Formula	Space group	Functional	Compression modulus [GPa]	observed
Y4Au3Ge (yttrium gold germanide)	Amm2	r2SCAN meta-GGA	88	-
HfIr2	Cmmm	r2SCAN meta-GGA	264	-
Pd4Cu	I4/mmm	r2SCAN meta-GGA	180	-
delafossite GaCuO2	-	r2SCAN meta-GGA	175	bulk modulus = 202 GPa (delafossite, powder)
TlCu2Te2 (thallium copper telluride)	I4/mmm	r2SCAN+rVV10	40	-
ZrGe2O6	P-31m	r2SCAN meta-GGA	236	-
Sn3Te4	R-3m	r2SCAN meta-GGA	23	-
Dy-Co-Au compound Dy5Co2Au	I4/mcm	r2SCAN meta-GGA	67	-
CsCuHfTe3 (cesium copper hafnium telluride)	P21/m	r2SCAN meta-GGA	26	-
B20 FeSi	-	DFT-LDA	251	bulk modulus = 184.7 GPa (B20, powder, 300 K, X-ray diffraction in diamond anvil cell)
SbPS4	P-1	r2SCAN+rVV10	16	-
Co-Al compound Co5Al8	I-43m	r2SCAN meta-GGA	150	-
BiMnAlO5 (bismuth manganese aluminum oxide)	Pbam	r2SCAN+U	186	-
Li-Ac-Bi compound LiAcBi	P-6m2	r2SCAN+rVV10	47	-
MgCu2SiO5	C2/m	r2SCAN+U	125	-
Dy6FeTe2 (dysprosium iron telluride)	P-62m	r2SCAN+rVV10	62	-
MnPt2Se6	C2/m	r2SCAN meta-GGA	70	-
Th-Ag-Sn compound ThAgSn2	I4/mmm	r2SCAN meta-GGA	80	-
Ca4Cu3Mn2O4S4	Ibam	r2SCAN meta-GGA	100	-
Nb-Pd compound Nb3Pd	Cmmm	DFT (PBEsol)	196	-
LaLu3S6	P21/m	r2SCAN meta-GGA	79	-
LaCO	C2/m	r2SCAN+rVV10	97	-
AlBiTeCl4	I-4	r2SCAN meta-GGA	12	-
Ge3TeSe2	P3m1	r2SCAN+rVV10	40	-